First-principles data

formula; space group; system; experimental value; theory; average volume per atom [Å3/atom]
CoRuTa; P63/mmc; -; -; r2SCAN+rVV10; 13.5
Cs2Li4Br5Cl; I-42m; -; -; HSE; 29.5
CdInLi2; F-43m; -; -; DFT-LDA; 17.6
B4P2AsSb; Amm2; at 10 GPa; -; PET-OMAD-S+D3(BJ) (machine-learned potential); 12.4
LaRhC2; Amm2; -; -; HSE12+SOC; 14.8
TaNbP2; Pmm2; +0.75% biaxial strain in the (010) plane; -; r2SCAN+rVV10+SOC; 15.9
Mg2P2Sr; I4/mmm; -; -; MACE-MPA-0 (machine-learned potential); 22.6
Mo5Pt3; Cmmm; -; -; optB88-vdW; 15.5
As2PSr3; P-62m; -; -; GGA-PBEsol; 29.0
Al3As3In2P2; Imm2; P = 6 GPa; -; GGA-PBEsol; 22.1
BIrNi2Zn; P4/mmm; -; -; HSEsol; 11.4
Co2GeMn; Fm-3m; (001) biaxial strain, ε = -3%; -; PET-OMat-S (machine-learned potential); 11.5
chalcopyrite AgAlTe2; -; (110) biaxial strain, ε = -0.8%; unstrained AgAlTe2 (I-42d): volume 29.31 Å³/atom (diffraction); AM05; 29.9
AuBiCa2; Fm-3m; -; -; GGA-PBEsol; 26.2
Cs2K2Cu3Ag; Pmm2; -; -; r²SCAN; 37.1
GaKSe2; C2/c; -; -; GGA-PBEsol; 29.2
Br8CaRa2Sr; C2/m; ε_[010] = +3%, uniaxial; -; PET-MAD-S 1.6 (machine-learned potential); 36.7
luzonite-type As4GaIn3; P-43m; -; -; GGA-PBEsol; 26.7
AuCsF6; R-3m; -; -; PBEsol+D3(BJ); 17.8
L12 FePd3; -; (110) biaxial strain, ε = +1.5%; -; MEAM (force field); 14.4
HfK2MgTe4; I-42m; -; -; vdW-DF2; 37.7
Al4AsP2Sb; Amm2; -; -; PET-OMAD-S (machine-learned potential); 23.0
Fe2Si; P-3m1; -; -; GGA-PBEsol; 10.4
zinc-blende GeSi; -; (111) biaxial strain, ε = +1.2%; -; GFN1-xTB (tight binding); 23.5
Co4MoTi5; P4/mmm; (110) biaxial strain, ε = -1.5%; -; r2SCAN+rVV10; 13.1
Cu2ZnBr4; P-42m; at 1.5 GPa; -; HSE; 24.9
NaCl-type SbSn; -; -; volume 28.79 Å³/atom (diffraction); SevenNet-0 (machine-learned potential); 29.8
Al2As2Ga2PSb; Fmm2; -; -; GGA-PBEsol; 23.5
Al4N3P; P3m1; at 9 GPa; -; r²SCAN; 11.8
RhVZn; P4/nmm; (001) biaxial strain, ε = -3%; -; HSE; 13.2
Y2NBi; P4/nmm; -2% biaxial strain in the (110) plane; -; GGA-PBEsol; 21.9
hexagonal TeZn; P63mc; -; volume 27.59 Å³/atom (diffraction); Stillinger-Weber (force field); 28.4